Formula, Space group, System, Theory, Remark, Result, experiment
Fr2KBiH2F4, I4/mmm, -, r²SCAN, -, volume 22 Å3/atom, -
GeSi₃TiV, C2, -, GGA-PBEsol, -, intrinsic resistivity at 300 K 15 μΩ·cm, -
cadmium hafnate (CdHfO₃), R3̄, -, r²SCAN+SOC, -, calculated energy band gap 3.5 eV, -
kesterite Ag₂SnTe₄Zn, -, +2.25% biaxial strain in the (001) plane, DFT-LDA, without LO-TO splitting, highest phonon wavenumber at q = 0 (without LO–TO splitting) 181 1/cm, -
CN₂NbW₂, Cm, -, PBEsol+DMFT, -, maximum PM-phase persistent d-shell moment 0.015 μB; largest unscreened (instantaneous) d-shell local moment 1.587 μB; ratio of the quasiparticle effective mass to the band mass 1.019, -
K₂SSe₃Y₂, Cm, -, vdW-DF2, -, excess enthalpy over a mechanical mixture of P3̄m1 KYS₂ and P3̄m1 KYSe₂ 4.712 meV/atom, -
AsAu₂S₄Sb, P1, -3% biaxial strain in the (010) plane, r²SCAN, -, energy relative to the unstrained structure 4.328 meV/atom; average in-plane stress (tensile positive) -0.909 GPa, -
Hg₂S₃SeZn₂, P3m1, -, HSE, -, calculated lowest direct band-gap energy E_dir 0.782 eV, -
SrZnO2, P3121, -, HSE, -, formation energy from the elements -2.1 eV per atom, -
CCsP, R3m, -, r²SCAN, -, average high-frequency dielectric constant 2.509; orientationally averaged refractive index in the long-wavelength limit 1.584; refractive index difference ne − no 0.191, -
RbLi2YCl6, R-3, at 2 GPa, revM06, -, calculated lowest direct band-gap energy E_dir 8.456 eV, -
CdPbSe₂, P3m1, -, r²SCAN+rVV10, -, conduction-band effective mass 0.37 m_e, -
HfSSe, P3m1, -0.8% biaxial strain in the (0001) plane, PET-OMat-S+D3(BJ) (machine-learned potential), -, energy relative to the unstrained structure 1.353 meV/atom; average in-plane stress (tensile positive) -1.196 GPa, -
La3Au3SbAs2H3, R3, -, mBJ, -, calculated energy band gap 0.7 eV, -
wurtzite indium(III) antimonide, P6₃mc, +4.5% shear strain between [0001] and [1-100], r²SCAN, -, mean nearest-neighbor separation 2.828 angstrom; d_min(Sb–first shell) 2.826 angstrom; longest Sb–neighbour distance in the first coordination sphere 2.850 angstrom, -
SnPb3O6, R3, -, r²SCAN, -, static εr 11, -
Sc2NO, C2/m, -, GGA-PBEsol, -, electronic density of states near the Fermi level (within about 0.4 eV) 0.270 states/eV per atom, -
Hg4Be3Se2Te5, R3m, -, GGA-PBEsol, -, bulk elastic modulus 49 GPa, -
NbAuAl, I4mm, -, WC, -, formation energy from the elements -0.3 eV per atom, -
C₂GaInSc₄, P6̄m2, -, HSE, -, volume 18 Å3/atom, -
CsO₂Tl, R3̄m, -0.75% biaxial strain in the (0001) plane, r²SCAN+D3(BJ)-ATM, without LO-TO splitting, highest phonon wavenumber at q = 0 (without LO–TO splitting) 422 1/cm, -
HfN₄Ti₂V, P3m1, -, MACE-MPA-0 (machine-learned potential), -, c44 117.0 GPa; ν_VRH 0.255; vL (polycrystal) 7.532 km/s; transverse sound velocity vt of the polycrystalline aggregate 4.317 km/s; Debye temperature from elastic constants 666.5 K, -
tetragonal silicon disulfide, -, -, r²SCAN+D4, -, formation energy from the elements -0.8 eV per atom, SiS2 (Ibam): formation enthalpy = -250.6 kJ/mol (298 K)
Cd₂HgS₄Zn, R3m, -, r²SCAN, -, volume 24 Å3/atom, -
MgSnO3, R3c, -, r²SCAN, -, lattice parameter a 5.238 angstrom; cell length c 14.05 angstrom; mass density 5.702 g/cc; mean nearest-neighbor separation 2.034 angstrom, -
Br₆CdLi₂Sn, R3, +0.75% biaxial strain in the (10-10) plane, r²SCAN, without LO-TO splitting, highest phonon wavenumber at q = 0 (without LO–TO splitting) 225 1/cm, -
CdO₈Sc₄Zn, F4̄3m, -, GGA-PBEsol, without LO-TO splitting, highest phonon wavenumber at q = 0 (without LO–TO splitting) 647 1/cm, -
NiRu₂, I4/mmm, on the lattice of Ru2Pt, HSE, -, electronic density of states near the Fermi level (within about 0.2 eV) 0.893 states/eV per atom; average Fermi velocity 4.821 10⁵ m/s, -
orthorhombic LaGaO3, Pnma, +2.4% shear strain between [100] and [010], HSE, -, calculated lowest direct band-gap energy E_dir 5.553 eV, unstrained LaGaO3 (Pnma): band gap = 4.4 eV
TiPdAu, I4mm, -, GGA-PBEsol, -, bulk elastic modulus 186 GPa, -
BaBr₄Cs₂I₂Mg, I4/mmm, -, r²SCAN, -, lowest optical-branch frequency at the BZ center (negative for an imaginary mode) -29.77 1/cm; average high-frequency dielectric constant 2.975; orientationally averaged refractive index in the long-wavelength limit 1.725; refractive index difference ne − no 0.031, -
CoGa₃Ni₂, P4/mmm, -, HSE, -, calculated energy band gap 0.0 eV, -